Experiment gives As2O3 (P21/c) a volume of 15.41 Å³/atom (diffraction). We ran PET-OMat-S+D3(BJ) (machine-learned potential) on As2O3 (space group No. 62) and found that its atomic volume is 13.9 Å3/atom.

We ran DFT-HSE06 on TiNiCoAl (space group No. 216) (remark: doubtful: a missing or small moment may come from starting with too little spin, or none) and found that its atomic volume is 12.2 Å3/atom.

When Ba4CaTe5 (space group R-3m) is calculated with DFT-HSE06, the atomic volume is 41.3 Å3/atom.

When V4GaC2P (space group No. 187) is calculated with optB88-vdW, the atomic volume is 11.6 Å3/atom.

When CsKLiBi (space group No. 160) is calculated with DFT-HSE06 (remark: doubtful: two programs disagree under PBEsol), the atomic volume is 44.2 Å3/atom.

When LaScAsTe (space group No. 160) is calculated with DFT-r2SCAN, the atomic volume is 27.2 Å3/atom.

When AuCuGa2O4 (space group P-6m2) is calculated with DFT-r2SCAN, the atomic volume is 11.5 Å3/atom.

We ran HISS on MgTi2Au3 (space group P4/mmm) and found that its atomic volume is 17.3 Å3/atom.

We ran DFT-r2SCAN on RuRhP (space group No. 216) and found that its atomic volume is 14.0 Å3/atom.

Measurements on BP (F-43m) find a volume of 11.77 Å³/atom (diffraction). When BP (space group No. 194) is calculated with PET-OMAD-S (machine-learned potential), the atomic volume is 10.1 Å3/atom.

When Rb3CuI2 (space group No. 71) ((001) plane strained biaxially by +0.5%) is calculated with SG4, the atomic volume is 48.3 Å3/atom.

We ran DFT-PBEsol on V3MoSi2 (space group No. 65) and found that its atomic volume is 13.1 Å3/atom.

We ran PET-OMAD-S+D3(BJ) (machine-learned potential) on ordered Mg0.25Hg0.25Zn0.5Te (space group No. 115) and found that its atomic volume is 29.7 Å3/atom.

When PdAu2InSb (space group No. 156) is calculated with MS-PBEl, the atomic volume is 20.7 Å3/atom.

Measurements on K2PtS2 (Immm) at ambient pressure find a volume of 23.82 Å³/atom (diffraction). When K2PtS2 (space group No. 36) (under 1 GPa pressure) is calculated with AM05, the atomic volume is 24.0 Å3/atom.

When ordered CsLaZn0.5Cd0.5Se3 (space group No. 38) is calculated with PET-OMat-S+D3(BJ) (machine-learned potential), the atomic volume is 32.6 Å3/atom.

When La2Te2S (space group No. 166) is calculated with HSE06+D3(BJ), the atomic volume is 33.0 Å3/atom.

When NiZrF6 (space group No. 225) ((001) plane strained biaxially by +1.5%) is calculated with AM05, the atomic volume is 16.4 Å3/atom.

In experiments on Li2AgSn (F-43m), the volume is 17.58 Å³/atom (diffraction). When Li2AgSn (space group No. 216) is calculated with PET-MAD-S 1.6 (machine-learned potential), the atomic volume is 17.5 Å3/atom.

We ran DFT-HSE06 on Mg2Y2Au2AgZn (space group No. 115) and found that its atomic volume is 20.6 Å3/atom.

We ran N12 on AuInPd2 (space group P4/mmm) and found that its atomic volume is 16.6 Å3/atom.

We ran DFT-r2SCAN on AlInGaBAs4 (space group Pm) and found that its atomic volume is 21.6 Å3/atom.

Experimentally, GeS2 (I-42d) has a volume of 22.88 Å³/atom (diffraction). When GeS2 (space group No. 122) is calculated with DFT (LDA) (remark: doubtful: it relaxed to a cell whose proportions differ from the given one's by over 8%), the atomic volume is 21.7 Å3/atom.

We ran DFT-r2SCAN on ZnCo3Ge2 (space group No. 191) and found that its atomic volume is 13.7 Å3/atom.